Computed values

r2SCAN run on wurtzite-stannite Cu2ZnGeS4 finished: average volume per atom = 18.5 Å3/atom
r²SCAN+rVV10 run on Ti0.367Zr0.633S3 (space group P21/m), random alloy finished: average volume per atom = 20.1 Å3/atom
r²SCAN+U run on NixZn1−xWO4 (x = 0.375) (space group P2/c, no. 13), randomly substituted solid solution finished: average volume per atom = 10.9 Å3/atom
r²SCAN+rVV10 run on Eu(NO3)(OH)2 (space group P21, no. 4) finished: average volume per atom = 9.8 Å3/atom
r2SCAN run on Sr2Zn2As3 (space group C2/m) finished: average volume per atom = 24.0 Å3/atom [experimental value: volume 23.86 Å³/atom (173 K, diffraction)]
r2SCAN run on Ni2CoSe4 (space group C2/m, no. 12) finished: average volume per atom = 16.7 Å3/atom
r2SCAN run on CrP (space group Pnma, no. 62) finished: average volume per atom = 13.9 Å3/atom [experimental value: volume 12.47 Å³/atom (diffraction)]
r²SCAN+rVV10 run on Hf(S1−xSex)2 (x = 0.6295) (space group P-3m1, no. 164), randomly substituted solid solution finished: average volume per atom = 24.3 Å3/atom